First-principles data

| Compound | Symmetry | System | Functional | Remark | Theoretical direct band gap [eV] | experiment |
|---|---|---|---|---|---|---|
| RbBe₂BO₃F₂ | R32, #155 | - | HSE06@PBE | - | 7.670 | optical gap 8.18 eV (UV absorption edge) |
| MgH₄ZnO₄ | P2/m, #10 | +2.4% equibiaxial strain in (100) | HSE06@PBE | - | 4.996 | - |
| Ba₂SnS₄ | Ama2, #40 | - | HSE06@PBE | - | 3.395 | - |
| ScIn₃O₆ | R3, #146 | -2% uniaxial deformation along [11-20] | PBEsol | - | 2.386 | - |
| YScIn₂N₄ | Cm, #8 | under +4.5% shear between [001] and [010] | HSE06 | - | 2.237 | - |
| Y₂In₂AlN₅ | Imm2, #44 | - | HSE06@PBE | - | 2.435 | - |
| Ga₅AlN₆ | P3m1, #156 | in the unit cell of In₅AlN₆ | PBEsol | - | 0.435 | - |
| W2S3Se | - | sheet, +3% uniaxial strain along a shortest lattice vector | LDA (VWN) | - | 1.757 | - |
| Sn₃GeSi₂N₈ | Pm, #6 | under 6 GPa | PBEsol | - | 1.337 | - |
| ordered Cd₀.₅Zn₀.₅Te | P3m1, #156 | -1% uniaxial deformation along [11-20] | HSE06@PBE | - | 1.323 | - |
| TiWO₅ | I4mm, #107 | - | HSE06 | - | 1.993 | - |
| NaInO2 | R-3m | on the lattice of AgInO2 | PBEsol | - | 1.044 | unstrained NaInO2 (R-3m): band gap 3.9 eV (powder) |
| ordered InP₀.₃₇₅As₀.₆₂₅ | Pm, #6 | -2% equibiaxial strain in (001) | PBEsol+D3 | doubtful: the gap is so narrow that the bands may be crossed or inverted | 0.039 | - |
| Ge₈SSe₃Te₄ | Pm, #6 | +1.6% uniaxial deformation along [010] | HSE06@PBE | - | 0.746 | - |
| zinc-blende InP | F-43m | +1% biaxial strain in the (001) plane | PBE0@PBE | - | 1.889 | unstrained InP (zincblende, F-43m): band gap 1.34 eV (300 K, direct) |
| Ga2SeS | - | sheet | r2SCAN+D3(BJ) | - | 2.873 | - |
| ordered Si₀.₅Ge₀.₅ | P-3m1, #164 | - | HSE03 | - | 0.638 | - |
| ordered Mg₀.₂₅Zn₀.₇₅O | Pm, #6 | under +1.5% shear between [001] and [100] | PBE0@PBE | - | 3.846 | Mg0.25Zn0.75O (alloy, wurtzite, P63mc): band gap 3.8 eV (film, 300 K, optical absorption) |
| GaAlN2 | P3m1 | on the lattice of InAlN2 | GW (G0W0 from PBE) | - | 2.514 | - |
| Ba₂AlTaO₆ (barium aluminum tantalate) | P4/mmm, #123 | - | HSE06@PBE | - | 3.175 | - |
| ordered Ge₀.₅Si₂.₅N₄ | Pm, #6 | - | PBEsol | - | 4.095 | - |
| InGa4P5 | Imm2 | +4.5% uniaxial strain along [100], other dimensions held | WC | - | 0.764 | - |
| RuFe₃C₄ | R3, #146 | under +3.38% shear between [11-20] and [1-100] | PBE | - | 0.425 | - |
| AgNbWO₆ | R3, #146 | - | PBE0@PBE | - | 4.502 | - |
| ordered GaSb₀.₅As₀.₅ | P-4m2, #115 | under +1.12% shear between [100] and [001] | HSE06@PBE | - | 0.878 | unstrained GaSb0.5As0.5 (alloy, F-43m): band gap 0.81 eV |
| SnYSbTe₄ | - | two-dimensional structure | HSE03 | - | 0.809 | - |
| ordered In₀.₅Sc₀.₅N | Cm, #8 | in the unit cell of InGaN₂ | r2SCAN0 | - | 4.091 | - |
| GaAlB₂N₄ | P3m1, #156 | +1.5% equibiaxial strain in (0001) | HSE06@PBE | - | 4.458 | - |
| GaAlO₃ | R32, #155 | -3.6% equibiaxial strain in (11-20) | HSE06@PBE | - | 6.195 | GaAlO3 (alloy, R-3c): band gap 6.45 eV (film, XPS energy-loss onset) |
| 24R-silicon carbide | - | under +1.5% shear between [1-100] and [0001] | PBE+D3(BJ) | - | 2.829 | unstrained SiC (3C, F-43m): smallest direct gap 6.0 eV (298 K) |
| zinc aluminate spinel | - | - | WC | - | 4.016 | - |
| zinc-blende aluminum antimonide | - | - | GW (G0W0 from PBE) | - | 2.283 | smallest direct gap 2.3 eV (zincblende, 295 K, critical point E0, electroreflectance) |